First-principles data

| Compound | Symmetry | System | measured | Theory | Result |
|---|---|---|---|---|---|
| rhombohedral In2Ga2Sb3P | R3m | biaxial ε_∥ = +1%, (0001) plane | - | PBE+D3 | DOS at E_F 0.110 states/eV per atom; elastic strain energy 1.717 meV per atom; mean biaxial stress (tension positive) 0.907 GPa |
| zinc-blende AlP | - | - | band gap 2.5 eV | GW (G₀W₀@PBEsol) | calculated E_gap 2.37 eV |
| tetragonal SrCaZrTiO6 | P-42c | - | - | MACE-MPA-0 (machine-learned potential) | enthalpy of formation -3.30 eV atom⁻¹ |
| GeSiO4 | Ima2 | - | - | DFT-LDA | enthalpy of formation -2.33 eV atom⁻¹ |